First-principles data

| Compound | Symmetry | Theory | Result | experiment |
|---|---|---|---|---|
| tetragonal Sm2Ti2O5S2 | I4/mmm, No. 139 | SCAN | a-axis lattice constant 3.809 Å; unit-cell edge length c 23.069 Å | a = 3.819, c = 22.964 Å (diffraction) |
| orthorhombic Mg2Cu | Fddd, No. 70 | vdW-DF3-opt2 | a-axis lattice constant 5.240 Å; cell parameter along the b axis 8.978 Å; unit-cell edge length c 18.208 Å | a = 5.29, c = 18.33 Å (on the paper's own axes) |